{"formula": "Ti₃Cu", "sg": "Pm-3n", "xc": "EAM (force field)", "longitudinal sound velocity v_l (polycrystalline) [km s⁻¹]": 5.010, "polycrystalline shear wave velocity [km s⁻¹]": 2.248, "elastic Debye temperature θ_D [K]": 296.8}
{"formula": "RbGaIn2Cl6", "sg": "R3", "case": "on the lattice of RbScIn2Cl6", "xc": "SevenNet-l3i5 (machine-learned potential)", "minimum optical phonon frequency ω_min at the Γ point (imaginary modes negative) [cm⁻¹]": 28.38}
{"formula": "rhombohedral LaGaO₃", "case": "+3.6% [1-100] uniaxial strain", "xc": "HSE06", "calculated minimum direct band gap [eV]": 5.294, "measured": "unstrained LaGaO3 (Pnma): band gap 4.4 eV"}
{"formula": "Al₃AsSb₂", "sg": "I-4m2", "case": "+3% [001] uniaxial strain", "xc": "RS-DDH", "calculated bandgap [eV]": 1.4}
{"formula": "BaErB₂O₆", "sg": "R-3", "xc": "r2SCAN", "enthalpy of formation [eV per atom]": -2.9}
{"formula": "hcp Pd", "sg": "P63/mmc", "xc": "PBEsol", "mean atomic volume [A^3/atom]": 15, "measured": "Pd (Fm-3m): volume 14.71 Å³/atom (diffraction)"}
{"formula": "ScPtRhZn", "sg": "I-4m2", "xc": "WC", "DOS within ~0.2 eV of E_F [states/eV per atom]": 0.472, "mean Fermi speed [10⁵ m/s]": 3.960}
{"formula": "Zr₃Mo₂", "sg": "R-3m", "xc": "r2SCAN", "remark": "doubtful", "intraband plasma energy for polarisation parallel to the basal plane [eV]": 3.608}
{"formula": "BaGe2", "sg": "P-3m1", "xc": "r2SCAN", "mean atomic volume [A^3/atom]": 28, "measured": "BaGe2 (I41/amd): volume 27.76 Å³/atom (diffraction)"}
{"formula": "HfAg5", "sg": "P4/mmm", "case": "+1% biaxial strain in the (001) plane", "xc": "r2SCAN+SOC", "DOS within ~0.2 eV of E_F [states/eV per atom]": 0.548, "mean in-plane stress σ_∥ (positive = tensile) [GPa]": 0.691}
{"formula": "InTaO₄", "sg": "F-43m", "xc": "r2SCAN+D3(BJ)-ATM", "ε_∞ (isotropic average)": 2.198, "polarization-averaged long-wavelength refractive index": 1.483, "Δn (n_e − n_o)": 0.000}
{"formula": "BaNa₂La", "sg": "P4/mmm", "case": "cell parameters taken from BaCa₂La", "xc": "r2SCAN", "calculated bandgap [eV]": 0.0}